PBEsol run on Nb4Mn6NiBe [P-3m1, trigonal], (10-10) slab, ISPIN = 1 finished: E_vac − E_F = 4.20 eV
r²SCAN run on Ca3Zr4As3 [I4/mmm, tetragonal] finished: enthalpy of formation = -0.81 eV/atom
r²SCAN run on Ca2ZrO3 [C2/m, monoclinic] finished: net magnetization = 0.00 μB per atom
r²SCAN+rVV10 run on CuHgSbSe3 [Cc, monoclinic] finished: net magnetization = 0.00 μB per atom
r²SCAN+rVV10 run on Ta3SiBi2 [Cmce, orthorhombic] finished: volume per atom = 22.0 A^3/atom
r²SCAN run on AgIn6Ti16Se32 [R3m, rhombohedral] finished: volume per atom = 23.8 A^3/atom
r²SCAN+U run on Fe3WO6 [R-3, rhombohedral] finished: enthalpy of formation = -1.75 eV/atom
r²SCAN run on Re9Os9B2 [P-6m2, hexagonal] finished: incompressibility = 408 GPa
r²SCAN run on FeRhAl2 [P-3m1, trigonal] finished: density ρ = 6.19 g/cm^3, E_hull (compound itself excluded from the hull) = 131 meV atom⁻¹, E_coh = 4.90 eV/atom, density of states at the Fermi energy = 0.47 per eV per atom
r²SCAN run on CoAlB3O7(OH) [P-43m, cubic] finished: shear modulus μ = 170 GPa, modulus of elasticity in tension = 417 GPa
r²SCAN run on LiVN [F-43m, cubic] finished: shear modulus μ = 98 GPa, modulus of elasticity in tension = 244 GPa
r²SCAN+DMFT at 600 K with a fixed double counting run on Mo2Mn4Zn5Al2B2 [Cmmm, orthorhombic], double counting: fixed, kelvin: 600 finished: relative DMFT spectral weight of the magnetic ions at the poorer gap edge (taken as 0 for no gap or a gap set by a wide band) = 0.00 %
r²SCAN run on Be4P2S [I-4m2, tetragonal] finished: shear modulus μ = 77 GPa, modulus of elasticity in tension = 183 GPa
r²SCAN run on MgPdW2O8 [P42/mmc, tetragonal], (102) slab finished: surface energy per unit area = 0.49 J/m²
r²SCAN run on WIr3Si4 [Cm] finished: density ρ = 12.62 g/cm^3, E_hull (compound itself excluded from the hull) = 84 meV atom⁻¹, E_coh = 6.54 eV/atom, density of states at the Fermi energy = 0.39 per eV per atom
r²SCAN run on Ga2Ge2Te [I41/amd], (110) surface finished: surface energy per unit area = 0.75 J/m²
r²SCAN run on ZrTi2Nb [Fm-3m] finished: calculated bandgap energy = 0.00 eV
r²SCAN+DMFT at 600 K with a fixed double counting run on YFe2GeSi [I4mm, tetragonal], double counting: fixed, bands: r2scan, kelvin: 600 finished: relative DMFT spectral weight of the magnetic ions at the poorer gap edge (taken as 0 for no gap or a gap set by a wide band) = 0.00 %
G0W0 with the Bethe-Salpeter equation (from r²SCAN) run on Li2GeS3 [Cmc21, orthorhombic] (remark: estimated for the indirect exciton, with the direct one at 3.80 eV) finished: calculated G0W0+BSE optical gap = 3.54 eV
HSE06 run on K10MgSc8GeS20 [P2, monoclinic] finished: net magnetization = 0.00 μB per atom
r²SCAN's harmonic phonons, and in part a learned potential's expansion of a structure that it relaxed and DFT didn't run on chalcopyrite AgAlTe2 finished: band gap shift due to zero-point motion, with phonons from r2SCAN = -58 meV, ΔE_g(300 K) vs. the clamped-nuclei gap (r²SCAN phonons) = -119 meV, band gap temperature coefficient near 300 K (r2SCAN phonons) = -0.308 meV/K
r²SCAN run on Sr5PtC2S2 [Cmcm] (remark: the magnetic order is undecided) finished: largest atom-resolved magnetic moment = 0.09 μB, magnetisation μ_0M = 0.08 T, unsigned degree of spin polarisation at E_F = 53 %
r²SCAN run on LiMn2Si4B24 [P1] finished: enthalpy of formation = -0.09 eV/atom
r²SCAN+DMFT at 600 K, paramagnetic run on Cu3O4 [I41/a, tetragonal] finished: highest DMFT-calculated instantaneous local moment along the quantization axis = 0.89 μB
r²SCAN run on BaIr5B3 [P4/nbm, tetragonal] finished: enthalpy of formation = -0.14 eV/atom
r²SCAN run on CsAu [Cmcm, orthorhombic], ISPIN = 1 finished: volume per atom = 40.1 A^3/atom [expt.: CsAu (Pm-3m): volume = 38.71 Å³/atom (diffraction)]
r²SCAN+U run on CrVF8 [P21/c] finished: density ρ = 3.13 g/cm^3, E_hull (compound itself excluded from the hull) = 3 meV atom⁻¹
r²SCAN+rVV10 run on MgCd2As2 [P-3m1, trigonal], (01-11) slab finished: surface energy per unit area = 0.59 J/m²
r²SCAN run on VCrGe2 [Pbam, orthorhombic] finished: volume per atom = 14.7 A^3/atom
r²SCAN run on Rh4O3 [Pmmm, orthorhombic] (remark: the magnetic order is undecided) finished: largest atom-resolved magnetic moment = 0.10 μB, magnetisation μ_0M = 0.01 T, unsigned degree of spin polarisation at E_F = 2 %, magnetic energy difference ΔE = E_other − E_FM (lowest-energy other order) = 0.0 meV per magnetic atom
r²SCAN run on Ni2VTe2 [P4mm, tetragonal] finished: calculated bandgap energy = 0.00 eV
r²SCAN+rVV10 run on YAuF6 [Pna21, orthorhombic] finished: enthalpy of formation = -2.84 eV/atom